First-principles data

Q: What does DFT (LDA) give for tetragonal S2 Si1 (P4$_{2}$/mnm)?
A: The volume per atom is 17.0 Å^3/atom.
In the lab, S2 Si1 (I-42d) shows a volume of 21.34 Å³/atom (diffraction).

Task: estimate the DFT-PBEsol result for GaB2N2As (P3m1) (at 2.5 GPa).
Answer: volume per atom 10.2 Å^3/atom

Q: What does DFT-PBEsol give for tetragonal Ba1 Se3 (P$\bar{4}$2$_{1}$m) (-3% uniaxial strain along [100])?
A: The volume per atom is 26.7 Å^3/atom.
Measurements on unstrained Ba1 Se3 (P-421m) find a volume of 28.15 Å³/atom (diffraction).

Task: estimate the DFT (LDA) result for Sn2SeTe (P4/mmm) (+1.5% biaxial strain in the (100) plane).
Answer: volume per atom 28.5 Å^3/atom